[RPA@r2SCAN] orthorhombic Nb2WRe5 [Imm2]: ΔHf = 0.02 eV/atom
[r2SCAN] tetragonal Zr5Ni4Al [P4/m]: ΔHf = -0.48 eV/atom
[r2SCAN] InAs [P63/mmc]: atomic volume = 23.3 Å³/atom [experiment: InAs (F-43m): volume = 27.79 Å³/atom (diffraction)]
[rigid-ion Morse (force field)] polar orthorhombic ZrO2, [010]–[100] shear strain: +4.5%: elastic strain energy = 12.01 meV/atom, shearing stress = 7.423 GPa
[PBEsol] tetragonal Y3Ru2In [P4/mmm]: K0 = 92 GPa
[r2SCAN] rhombohedral Ti4IrNi3 [R-3m], (0001) biaxial strain, ε = -0.8%: strain perpendicular to the (0001) plane = 0.999 %
[r2SCAN+D3(BJ)] hexagonal HfS2 [P6_3/mmc]: median photon energy of the optical transitions = 5.569 eV
[EV93] cubic V [Im-3m]: near-Fermi-level density of states (DOS, window half-width ≈ 0.2 eV) = 1.762 states/eV per atom, average electron speed at the Fermi level = 3.942 10⁵ m/s
[SevenNet-l3i5 (machine-learned potential)] tetragonal PtRhNiAl3 [P4mm], uniaxial [110] strain of -2.4%: atomic volume = 13.5 Å³/atom
[LDA] orthorhombic GeSi5C5Sn [Pmm2]: computed band-gap energy = 0.00 eV
[OFR2] hexagonal ScAuSn [P-62m]: atomic volume = 20.7 Å³/atom [experiment: ScAuSn (F-43m): volume = 22.04 Å³/atom (diffraction)]
[HSE06] orthorhombic BaNi3O4 [Cmmm] (remark: not the ground state): net magnetic moment μ = 0.25 Bohr magnetons per atom